compound & symmetry & case & functional & remark & result & measured \\
\hline
tungsten disulfide (WS₂) & - & nanosheet & PBEsol & without LO-TO splitting & highest-frequency Γ mode without LO–TO splitting 438 1/cm & - \\
monoclinic Pb₃C₂Ge & Pm & - & PBE & - & formation energy per atom 1.2 eV per atom & - \\
orthorhombic scandium indium nitride (ScInN₂) & Imma & - & SevenNet-l3i5+D3(BJ) (machine-learned potential) & - & modulus of rigidity (Hill average) 95.46 GPa; Young's modulus E in the Hill approximation 244.7 GPa; max. Γ phonon freq. (computed cell) 576.2 1/cm; energy difference ΔE with respect to the R3̄m ordered configuration 12.21 meV/atom; Poisson's ratio (Hill) 0.282; polycrystalline longitudinal sound velocity 6.958 km s⁻¹ & - \\
trigonal Zr₂SSe₂Te & P3m1 & - & PBEsol & - & mean density of states in a window of roughly ±0.4 eV centred on EF 0.476 states/eV per atom & - \\
W5Mo & Cmmm & -3% uniaxial strain along [100], other dimensions held & PBE & - & strain energy 23.94 meV/atom; σ_uniaxial (tensile > 0) -16.51 GPa & - \\
La2MnFeO6 & Fm-3m & - & PBE+U & - & net magnetic moment μ 0.8 μB/atom & - \\
hexagonal In₂CuGeO₆ & P6̄m2 & ε_biax = +3% in the (112̄0) plane, all other strains zero & CHGNet 0.3.0 (machine-learned potential) & - & strain energy 16.12 meV/atom; avg. in-plane stress (+ = tension) 6.476 GPa & - \\
monoclinic Co₂GeS₂Se & P2₁ & -1.2% (010) biaxial strain & PBEsol & - & longest Se–neighbour distance in the first coordination sphere 2.372 Å; ε⊥ (normal to the (010) plane) 0.450 % & - \\
InGaO3 & I4/mcm & at 12 GPa & PBE0@PBE & doubtful: the pseudopotential, basis or grid may have caused an error & calculated VBM–CBM gap 2.6 eV & InGaO3 (β-Ga2O3 type, C2/m) at ambient pressure: band gap 3.3 eV (approximate) \\
cubic Na-Cd compound Na₃Cd & Fm3̄m & - & WC & - & mean density of states in a window of roughly ±0.2 eV centred on EF 0.448 states/eV per atom; average Fermi velocity 8.181 10⁵ m/s & - \\
hexagonal beryllium tantalum vanadium carbide (Be₂TaVC₂) & P6̄m2 & +1.5% (101̄0) biaxial strain & PBEsol & - & c 6.356 Å; mass density 8.681 g cm⁻³; average nearest-neighbor distance ⟨dNN⟩ 1.962 Å; shortest V–X distance (X in the first shell) 2.306 Å; longest V–neighbour distance in the first coordination sphere 2.407 Å; ε⊥ (normal to the (101̄0) plane) -0.902 % & - \\
rhombohedral Ni-Pt compound NiPt & R3̄m & - & PBEsol & - & mean density of states in a window of roughly ±0.2 eV centred on EF 1.473 states/eV per atom; average Fermi velocity 3.345 10⁵ m/s; spin polarisation of the electronic states near the Fermi level -63.97 %; maximum local spin moment 0.775 μ_B & Ni0.5Pt0.5 (alloy, Fm-3m): ordered moment 0.28 μB (for Ni, magnetic diffuse neutron scattering) \\